Computed values

| Compound | Symmetry | System | Functional | Result | lab value |
|---|---|---|---|---|---|
| NiScYSi2 | C2/m, No. 12 | - | DFT (r2SCAN) | shear modulus 74.2 GPa; Young's modulus E 182 GPa | - |
| lithium chromite (LiCrO2) | I41/amd, No. 141 | - | DFT (r2SCAN) | maximum on-site magnetic moment 2.38 μB; magnetization 0.00 T; E(lowest non-FM order) − E(FM) -63 meV per magnetic atom | LiCrO2 (R-3m): ordered moment 2.68 μB (for Cr, give or take 0.13) |
| K5CuO2I2 | Pbam | - | hybrid DFT (HSE06) | computed E_g^dir 2.88 eV | - |
| WTaZnO6 | Cmmm, No. 65 | - | DFT (r2SCAN) | K_0 228 GPa | - |
| SmH2 | Fm-3m | - | DFT (r2SCAN) | ΔE_f -0.77 eV/atom | formation enthalpy -200 kJ/mol, or -0.691 eV/atom |
| AuAgO2 | P21/c, No. 14 | - | hybrid DFT (HSE06) | computed energy gap 1.87 eV | - |
| FeCsO2 | I-42d, No. 122 | transition: Néel | r2SCAN+U linear response | T_N^MFA (linear response) 1270 K; Curie-Weiss temperature from linear response -1231 K; width of the magnon spectrum calculated by linear response 141 meV; magnon velocity from linear response 45.0 km s⁻¹ | - |
| C15 TaCo2 | Fd-3m | no spin | DFT (PBE) | volume per atom 12.7 Å^3/atom | TaCo2 (Fd-3m): volume 12.59 Å³/atom (diffraction) |
| dicobalt nitride (Co2N) | Fd-3m, No. 227 | - | DFT (r2SCAN) | net magnetic moment μ 0.00 μB/atom | - |
| double perovskite MoFeCa2O6 | - | - | r2SCAN+U | maximum on-site magnetic moment 3.46 μB; magnetization 0.00 T; E(lowest non-FM order) − E(FM) -8 meV per magnetic atom | ordered moment 4 μB (for Fe, neutron diffraction), saturation moment per atom 0.36 μB (B-site ordered monoclinic double perovskite, ceramic, 5 K, SQUID magnetometry) |
| lutetium scandium oxide (LuScO3) | R3c, No. 161 | - | DFT (r2SCAN) | volume per atom 12.5 Å^3/atom | - |
| Bi3Al2Te3I2Br7 | Cm | no spin | r2SCAN+D4 | ρ 4.92 g/cm3 | - |
| La6Sb4Te7 | Pmm2, No. 25 | - | DFT (r2SCAN) | volume per atom 33.5 Å^3/atom | - |
| manganous oxide (MnO) | Cmc21, No. 36 | - | hybrid DFT (HSE06) | volume per atom 13.1 Å^3/atom | MnO (Fm-3m): volume 10.98 Å³/atom (diffraction) |
| V2CrSi3B3 | Cmcm | - | DFT (PBE) | shear modulus 193 GPa; Young's modulus E 451 GPa | - |
| Pd2Co2Ce3P4 | Immm, No. 71 | - | DFT (r2SCAN) | ρ 7.55 g/cm3; energy above the lowest-energy combination of other phases 56 meV/atom; cohesion energy 5.08 eV/atom; electronic density of states at the Fermi level N(E_F) 0.78 per eV per atom | - |
| GaZnSc | P63mc, No. 186 | - | DFT (r2SCAN) | ρ 5.74 g/cm3; cohesion energy 3.40 eV/atom; electronic density of states at the Fermi level N(E_F) 0.15 per eV per atom | - |
| V2MoO6F4 | Cmc21 | - | r2SCAN+rVV10 | volume per atom 12.8 Å^3/atom | - |
| PbNi4Ce | F-43m, No. 216 | - | DFT (r2SCAN) | ρ 10.71 g/cm3; energy above the lowest-energy combination of other phases 90 meV/atom; cohesion energy 4.45 eV/atom; electronic density of states at the Fermi level N(E_F) 0.67 per eV per atom | - |
| AuMnLi2F8 | P-1, No. 2 | - | r2SCAN+U+rVV10 | ρ 5.01 g/cm3; energy above the lowest-energy combination of other phases 41 meV/atom | - |
| Cu3Cl4 | P21/c, No. 14 | - | DFT (r2SCAN) | ρ 3.69 g/cm3; cohesion energy 3.07 eV/atom; electronic density of states at the Fermi level N(E_F) 0.144 per eV per atom | - |
| MoKF4 | P4/mmm, No. 123 | - | r2SCAN+U | ρ 3.14 g/cm3; energy above the lowest-energy combination of other phases 85 meV/atom | - |
| silicon(IV) oxide (SiO2) | I213, No. 199 | - | DFT (r2SCAN) | ρ 1.79 g/cm3; energy above the lowest-energy combination of other phases 161 meV/atom; cohesion energy 6.31 eV/atom | SiO2 (phase not stated): density 2.65 g/cm³ (crystalline), cohesive energy 1864.9 kJ/mol (298 K) |
| ThCs2F6 | C2/m, No. 12 | - | hybrid DFT (HSE06) | computed E_g^dir 8.44 eV; ρ 5.15 g/cm3; energy above the lowest-energy combination of other phases 27 meV/atom | - |
| antiferrodistortive strontium titanium trioxide | - | - | hybrid DFT (HSE06) | volume per atom 11.8 Å^3/atom | volume 11.84 Å³/atom (diffraction) |
| PdCoRb2F6 | Fm-3m, No. 225 | - | r2SCAN+U | ΔE_f -2.41 eV/atom | - |
| Fe3TiSc2Si3 | Ima2, No. 46 | - | DFT (PBE) | net magnetic moment μ 0.00 μB/atom | - |
| FeMgF6 | P-1, No. 2 | - | r2SCAN+U | volumetric swelling on lithium uptake 5.5 %; average Li insertion potential vs. Li metal 6.42 V; average binding energy E_b of Li in the voids of the host lattice 6.42 eV/atom; lithium uptake in atoms per formula unit 1; energy above competing phases after full Li insertion 26 meV/atom | - |
| Al2Co | Fm-3m, No. 225 | - | DFT (r2SCAN) | ΔE_f -0.19 eV/atom | - |
| Nb2Co4InGa | R-3m | - | DFT (r2SCAN) | ρ 9.16 g/cm3; energy above the lowest-energy combination of other phases 10 meV/atom; cohesion energy 4.86 eV/atom; electronic density of states at the Fermi level N(E_F) 0.20 per eV per atom | - |
| Ca2BiVO6 | Cmc21 | - | r2SCAN+rVV10 | ΔE_f -2.75 eV/atom | - |
| MnZrTe3 | R-3 | - | r2SCAN+rVV10 | maximum on-site magnetic moment 4.32 μB; magnetization 0.00 T; E(lowest non-FM order) − E(FM) -34 meV per magnetic atom | - |